PET-OMat-S (machine-learned potential) predicts that Co2Fe2N (P4/mmm) ((001) in-plane biaxial strain of -3.6%, no out-of-plane cell relaxation) has a ΔE vs. the undeformed cell of 36.81 meV atom⁻¹ and an average in-plane stress (tensile positive) of -15.28 GPa.

PBEsol predicts that a freestanding sheet of OSn (under an in-plane biaxial strain of +4%) has an E_vac − E_CBM of 2.81 eV.

LDA (VWN) gives delafossite AgInO2 a calculated minimum direct band gap of 0.943 eV. Experimentally, AgInO2 (R-3m) has a smallest direct gap of 3.0 eV (3-layer polytype, powder, diffuse reflectance).

PBE+D3(BJ) gives wurtzite AlN a ⟨ε∞⟩ of 4.550, a long-wavelength refractive index n∞ averaged over polarisation directions of 2.133 and an extraordinary minus ordinary refractive index of 0.051. In the lab, it shows an electronic permittivity of 4.6 and a refractive index of 2.2.

GFN1-xTB (tight binding) predicts that wurtzite Si0.5Ge0.5 (P63mc) ((10-10) plane strained biaxially by +1.6%) has a lowest zone-centre optic mode frequency (negative when imaginary) of 65.62 1/cm.

r²SCAN gives CrN2Ta (R-3m) a magnetization M of 0.48 Bohr magnetons per atom.

SevenNet-0 (machine-learned potential) gives Ag2InSn (P3m1) an atomic volume of 22.7 A^3/atom.

HSE06@PBE gives Cl3Y (P63/m) (-2.4% strain applied along the [0001] axis) a calculated band gap of 5.31 eV.

LDA gives HP3-S2Si (lattice parameters set to GeS2 values) a nearest-neighbor distance averaged over all atoms of 2.145 Å and a mean Si-site bond distance (CN = 4) of 2.145 Å.

RPBE gives ordered Mg0.25Zn0.75O (Pmc21) (Pmc21 chemical order, 33% hetero-pairs) (remark: doubtful: it includes the strain energy of another functional's geometry) an energy relative to the Pmn21 ordering of -1.193 meV atom⁻¹.

AM05 predicts that Ag2Y (I4/mmm) (sheared by +2.25% between the [110] and [001] axes) has a DOS near EF (about ±0.2 eV) of 0.428 states/eV per atom and a mean Fermi velocity ⟨vF⟩ of 5.573 10⁵ m/s.

PBEsol predicts that Cs2Cu2Cl3Br3 (Cm) (-0.8% uniaxial strain along [010]) has a maximum site-projected spin moment of 0.444 μ_B.

PBE predicts that HfN3Zr2 (P-3m1) ((0001) plane strained biaxially by +2%) has an out-of-plane strain normal to (0001) of -1.684 %.

PBE gives AlN3Ti2V2 (P63mc) (at 4 GPa) a volume strain εV of -1.834 %.

PBE+D4 predicts that ordered AlSe0.5S0.5 (R3m) has an atomic volume of 22.7 A^3/atom.

PBEsol predicts that VMgAs (Fmm2) has a magnetization M of 0.25 Bohr magnetons per atom.